First-principles data

formula & space group & case & method & remark & result & measured \\
\hline
PbSi$_4$CGe$_4$ & #160 & at a pressure of 3 GPa & rSCAN & - & electronic density of states near the Fermi level (within about 0.2 eV) 0.210 states/eV per atom & - \\
ilmenite-type lithium metaniobate & - & - & DFT-r2SCAN & - & formation energy from the elements -2.77 eV/atom & LiNbO3 (hexagonal, R3c): formation enthalpy = -1365.2 kJ/mol, or -2.8299 eV/atom (298 K) \\
tungsten molybdenum oxide WMoO$_6$ & #99 & at a pressure of 6 GPa & DFT-PBEsol & - & lattice parameter a 5.263 Å; c-axis lattice parameter 3.886 Å; ρ$_{calc}$ 5.797 g cm⁻³; mean nearest-neighbour distance 1.809 Å; longest O bond length in the first coordination shell 1.886 Å; relative volume change -3.463 % & - \\
nickel indium antimonide Ni$_2$InSb & #25 & at a pressure of 4 GPa & DFT-PBE & - & electronic density of states near the Fermi level (within about 0.2 eV) 0.396 states/eV per atom; average band velocity magnitude at E$_F$ 5.294 10⁵ m/s & - \\
magnesium lead sulfide MgPbS$_2$ & #59 & +2% strain along the [100] axis, no transverse cell relaxation & DFT-PBEsol & without LO-TO splitting & ω$_{max}$(Γ) 263 1/cm & - \\
Pb2SnTiO6 & P4mm & -1.5% biaxial strain in the (001) plane & DFT-PBEsol & - & calculated lowest direct bandgap 2.145 eV & - \\
scandium aluminum nitride ScAlN$_2$ & #164 & - & rSCAN & - & calculated energy band gap 0.65 eV & - \\
mercury indium arsenide Hg$_2$InAs & #194 & at a pressure of 2 GPa & DFT (LDA) & - & calculated energy band gap 0.00 eV & - \\
baddeleyite-type hafnium(IV) oxide & - & -2.25% (001) biaxial strain, out-of-plane dimension fixed & DFT-r2SCAN & - & mean nearest-neighbour distance 2.033 Å; minimum distance from O to its nearest neighbors 2.003 Å; longest O bond length in the first coordination shell 2.212 Å & - \\
cubic ReO3 & Pm-3m & +1.5% biaxial strain in the (110) plane & DFT-PBEsol & doubtful & electronic density of states near the Fermi level (within about 0.2 eV) 0.227 states/eV per atom & - \\
zirconium tin sulfide ZrSnS$_4$ & #10 & +2% strain applied along the [001] axis & DFT (LDA) & - & average volume per atom 21.4 Å3/atom & - \\
vacancy-ordered double perovskite Rb2SnBr6 & Fm-3m & -1.5% biaxial strain in the (110) plane & DFT-r2SCAN & - & calculated lowest direct bandgap 1.613 eV & - \\
Heusler SnNi$_2$V & #225 & - & WC & - & electronic density of states near the Fermi level (within about 0.2 eV) 1.177 states/eV per atom; average band velocity magnitude at E$_F$ 1.993 10⁵ m/s; spin polarization near the Fermi level 51.07 %; largest on-site spin moment 0.588 μB & - \\
Ta-W compound TaW & #65 & -1.5% strain applied along the [010] axis & EAM (force field) & - & elastic strain energy 3.412 meV per atom; applied uniaxial stress (σ > 0 for tension) -4.315 GPa & - \\
CrMoB8 & C2/m & on the lattice of CrMnB8 & DFT-r2SCAN & - & electronic density of states near the Fermi level (within about 0.2 eV) 0.103 states/eV per atom & - \\
ZnCaAsI & #160 & - & DFT-PBE & - & formation energy from the elements -0.96 eV/atom & - \\
Ba$_2$AsNbO$_6$ & #123 & - & MACE-MPA-0 (machine-learned potential) & - & elastic modulus C$_{44}$ 59.22 GPa & - \\
BST 50/50 & #44 & - & PBE0 & - & calculated energy band gap 4.18 eV & Ba0.5Sr0.5TiO3 (alloy, Pm-3m): optical gap = 3.96 eV (film) \\
scandium yttrium oxide ScYO$_3$ & #167 & at a pressure of 5 GPa & DFT-PBE & - & m$_h$* (harmonic average over directions) 0.826 m0 & - \\
ScBiGa2O6 & R3 & - & SevenNet-0+D3(BJ) (machine-learned potential) & without LO-TO splitting & ω$_{max}$(Γ) 648 1/cm & - \\
Mg-Zn-Cu compound MgZnCu & #74 & - & DFT (LDA) & - & formation energy from the elements -0.22 eV/atom & - \\
yttrium ruthenium tin silicide YRu$_3$SnSi & #187 & - & PBE+SOC & - & electronic density of states near the Fermi level (within about 0.2 eV) 0.938 states/eV per atom; largest on-site spin moment 0.152 μB & - \\
MnTiAsBi & #156 & - & MACE-MPA-0 (machine-learned potential) & - & formation energy from the elements -0.26 eV/atom & - \\
Al$_2$SeS & #160 & - & r²SCAN+rVV10 & - & m$_h$* (harmonic average over directions) 0.583 m0 & - \\
gallium sesquiselenide & #178 & at a pressure of 6 GPa & DFT-r2SCAN & - & m$_h$* (harmonic average over directions) 0.596 m0 & - \\
VGaS$_2$Se$_2$ & #115 & under biaxial strain of -1.5% in the (001) plane & PBE+D3(BJ) & - & electronic density of states near the Fermi level (within about 0.2 eV) 0.479 states/eV per atom; spin polarization near the Fermi level 63.06 %; largest on-site spin moment 1.043 μB; elastic strain energy 2.694 meV per atom; mean biaxial stress (tension positive) -1.094 GPa & - \\
In3Al3N2Sb4 & P3m1 & - & DFT-r2SCAN & - & formation energy from the elements -0.07 eV/atom & - \\
zinc thioindate & #227 & -1.6% strain applied along the [111] axis & DFT (LDA) & - & average volume per atom 20.5 Å3/atom & unstrained ZnIn2S4 (Fd-3m): volume = 21.21 Å³/atom (diffraction) \\
tungsten aluminum nitride WAlN$_2$ & #156 & under biaxial strain of -1.5% in the (0001) plane & DFT-PBE & - & average volume per atom 11.0 Å3/atom & - \\
rock-salt hafnium(IV) carbide & #225 & - & DFT (LDA) & without LO-TO splitting & ω$_{max}$(Γ) 471 1/cm & - \\
GaAlB$_2$N$_4$ & #38 & - & DFT (LDA) & - & m$_e$* 0.48 m0 & - \\
Mg$_3$PAs & #25 & under biaxial strain of +3% in the (001) plane & PBE+D3 & - & average volume per atom 23.9 Å3/atom & - \\